Calculated properties

- ordered Ge1.5Si1.5N4 [P-6], neutral oxygen at an interstitial site, 28-atom supercell, referenced to the pure elements: PBE+D3(BJ) (remark: doubtful: it includes the strain energy of another functional's geometry) formation energy E_f 1.21 eV
- ordered Cd0.5Hg0.5Te (11-20) [R3m], 9.4 Å thick: LDA electron affinity (EA) 4.53 eV
- CdPSe3 [R-3], sulfur dopant on a phosphorus site, doped with 25% sulfur: HSE06 (remark: doubtful: the run may have ended in a false, metastable or unconverged electronic or spin state) calculated maximum bandgap in the neighbourhood of the Fermi energy 0.515 eV, calculated energy separation between the highest filled and lowest empty states 0.000 eV, net μ_spin per cell 0.500 μ_B, highest spin moment of any atom 0.096 μ_B; vs lab value: undoped CdPSe3 (R-3): band gap = 2.29 eV
- CaMgF4 [Cmmm]: PET-MAD-S 1.6 (machine-learned potential) formation energy -3.98 eV atom⁻¹
- GeBi2Te4 [R-3m], Sb substituting for Ge, 1 in 4: LDA calculated maximum bandgap in the neighbourhood of the Fermi energy 0.238 eV, calculated energy separation between the highest filled and lowest empty states 0.000 eV; vs lab value: undoped GeBi2Te4 (R-3m): band gap = 0.18 eV
- RbBr (rubidium bromide) [Pm-3m], (110) slab, 16.8 Å thick: HSE06@PBE calculated band gap Eg 4.98 eV; vs lab value: bulk RbBr (rock salt, Fm-3m): band gap = 7.2 eV (mostly low-temperature values)
- AlIn3GaP3As2 [Pm]: MS2 (remark: doubtful: it includes the strain energy of another functional's geometry) mixing energy relative to In4GaP3As2 and Al4GaP3As2 in the R3m structure 7.454 meV per atom
- Cu2ScInW4O16 [C2]: GGA-PBEsol calculated density 7.758 g cm⁻³, mean NN distance 1.897 Å, lattice parameter a 9.521 Å, lattice parameter b 11.57 Å, cell length c 4.968 Å, β (conventional cell) 91.38 °
- BeTeO4 [I-4], gold dopant on a beryllium site, 1 in every 5 substituted: GGA-PBEsol energy of substitution 6.89 eV
- Bi2Te3 (dibismuth tritelluride) [R-3m], nanosheet, 1-layer: revPBE+D3(BJ) electron band mass 0.10 mₑ
- ordered Al0.5Ga0.5P [P-4m2]: SCAN mixing energy relative to GaP and AlP in the F-43m structure 2.627 meV per atom
- OsFeNi6 [C2/m], neutral iron-on-osmium antisite, 32-atom simulation cell: r²SCAN near-Fermi-level density of states (DOS, window half-width ≈ 0.4 eV) 0.939 states/eV per atom, spin polarisation of the electronic states near the Fermi level -40.36 %, net μ_spin per cell 34.22 μ_B, highest spin moment of any atom 3.256 μ_B